{"compound": "ScBiTi2O6", "space_group": "P4/mmm", "method": "PET-OMat-S (machine-learned potential)", "remark": "without LO-TO splitting", "top zone-centre optical mode [1/cm]": 742}
{"compound": "HfMo2N3", "space_group": "P-3m1", "method": "WC", "DOS near E_F (about ±0.4 eV) [states/eV per atom]": 0.359}
{"compound": "Mo3Co3Ge2Si", "space_group": "P-6", "method": "LAK", "calculated energy gap [eV]": 0.00}
{"compound": "Pt4NiAl3", "space_group": "P3m1", "method": "MACE-MPA-0 (machine-learned potential)", "lowest zone-center optical phonon frequency (negative if imaginary) [1/cm]": 39.00}
{"compound": "wurtzite indium antimonide", "space_group": "P63mc", "system": "+1.6% [1-100] uniaxial strain", "method": "PET-OMat-S (machine-learned potential)", "V/N [Å³/atom]": 36.8, "experimental value": "unstrained InSb (F-43m): volume = 34.12 Å³/atom (diffraction)"}
{"compound": "Ti2AgCu", "space_group": "P4mm", "system": "+1.5% equibiaxial strain in (001)", "method": "EAM (force field)", "remark": "doubtful: it relaxed to a cell whose proportions differ from the given one's by over 8%", "V/N [Å³/atom]": 16.5}
{"compound": "GdFeGa2", "space_group": "Cmmm", "method": "PBE", "density [g/cc]": 7.671, "mean nearest-neighbor separation [Å]": 2.609, "unit-cell parameter a [Å]": 4.169, "lattice constant b [Å]": 17.69, "unit cell dimension c [Å]": 4.140, "avg. NN distance at the Fe site (6 neighbors) [Å]": 2.454}
{"compound": "NiO (nickel oxide)", "space_group": "P4/nmm", "method": "LDA (VWN)", "DOS near E_F (about ±0.4 eV) [states/eV per atom]": 0.910}